Computed values

Pt1 Se4 Sn1 (#164) by optB88-vdW -> volume 24.3 Å³ per atom
beta-Fe$_2$PO$_5$ by LDA -> net moment 0.00 μB per atom
Nb1 O8 Sc1 Sr4 (#12) by MACE-MPA-0 (machine-learned potential) -> volume 15.2 Å³ per atom
B3 N1 P2 (#156) by PBE -> lattice constant a 3.016 Å, lattice constant c 15.03 Å, density 3.041 g/cm³, mean distance to the nearest neighbour 1.781 Å
C1 Hf2 N4 Ti3 (#12), biaxial ε$_∥$ = +1%, (100) plane by PET-OMat-S (machine-learned potential) -> volume 10.9 Å³ per atom
NbAlN2 (P-3m1), +2.4% biaxial strain in the (0001) plane by PBEsol -> density of states within about 0.2 eV of the Fermi level 0.294 states/eV per atom, mean Fermi velocity 4.304 10⁵ m/s
Co1 Fe2 Ni1 (#10) by PBEsol -> lattice constant a 2.410 Å, lattice constant b 3.930 Å, lattice constant c 4.657 Å, density 8.759 g/cm³, mean distance to the nearest neighbour 2.400 Å, β of the conventional cell 99.79 °
Co1 Mn2 Ni1 (#47), biaxial ε$_∥$ = -0.5%, (001) plane by PBEsol -> net moment 0.00 μB per atom
ordered Ga$_{1.5}$Al$_{0.5}$O$_3$ (#146), +3% (0001) biaxial strain, out-of-plane dimension fixed by HSE06@PBE -> computed band gap 3.91 eV [experiment: Ga1.5Al0.5O3 (alloy, monoclinic beta, C2/m): band gap 5.15 eV (film, XPS energy loss onset)]
Co1 Fe2 Mn2 Ni3 (#99), biaxial ε$_∥$ = +1.5%, (001) plane by PBEsol -> strain normal to the (001) plane -1.290 %
As1 La2 O2 (#139) by SCAN (remark: doubtful) -> density of states within about 0.2 eV of the Fermi level 0.210 states/eV per atom
C1 Ge3 Pb1 Si3 (#25) by LDA -> density of states within about 0.2 eV of the Fermi level 0.212 states/eV per atom